- RbLaO2 in R-3m, rhombohedral, on the lattice of KLaO2: DFT-LDA theoretical energy band gap 3.00 eV
- NbTiCN in P3m1, trigonal, on the lattice of NbWCN: DFT (PBEsol) ⟨d_NN⟩ 2.195 angstrom, mean distance d_avg of the 6 nearest atoms from the Ti site 2.187 angstrom
- rhombohedral molybdenum diboride, +0.5% biaxial strain in the (0001) plane: DFT (PBEsol) out-of-plane (c-axis) ρλ product 6.793 10⁻¹⁶ Ω m², E_strain 0.918 meV per atom, average in-plane normal stress (+ tensile, − compressive) 3.150 GPa
- fcc copper, at 6 GPa: revPBE density of states N(E) averaged over approximately E_F ± 0.2 eV 0.281 states/eV per atom, mean magnitude of the group velocity on the Fermi surface 11.43 10⁵ m/s
- fluorite-type cobalt disilicide, at 15 GPa: DFT (PBEsol) cell volume per atom 11.7 Å³ per atom [measured: CoSi2 (Fm-3m) at ambient pressure: volume = 12.87 Å³/atom (diffraction)]
- TiNbMoRh in F-43m, cubic: DFT (PBEsol) E_form -0.41 eV atom⁻¹
- RuIr in R-3m, on the lattice of RuNi: DFT-LDA density of states N(E) averaged over approximately E_F ± 0.2 eV 0.711 states/eV per atom, mean magnitude of the group velocity on the Fermi surface 8.636 10⁵ m/s
- wurtzite cadmium(II) sulfide, at 1 GPa: DFT (PBEsol) volume change -1.506 %
- CaSn2Sb2 in P-3m1, trigonal, on the lattice of CaZn2Sb2: r2SCAN meta-GGA density of states N(E) averaged over approximately E_F ± 0.2 eV 0.451 states/eV per atom
- HfTaNb2N4 in P-6m2: r2SCAN meta-GGA E_form -1.41 eV atom⁻¹
- ScInN2 in R3m, rhombohedral: DFT (PBE) compression modulus 133 GPa
- V in Im-3m, +1% uniaxial strain along [001]: DFT (PBEsol) density of states N(E) averaged over approximately E_F ± 0.2 eV 1.712 states/eV per atom, mean magnitude of the group velocity on the Fermi surface 4.078 10⁵ m/s, direction-averaged ω_p 8.384 eV, unscreened plasma energy in the basal plane 8.411 eV, c-axis Drude plasma frequency 8.329 eV, direction-averaged ρλ 3.392 10⁻¹⁶ Ω m² [measured: unstrained V (Im-3m): plasma energy = 4.92 eV (from infrared Drude fit, optical), plasma energy = 5.16 eV (Drude fit by eye to infrared optical constants)]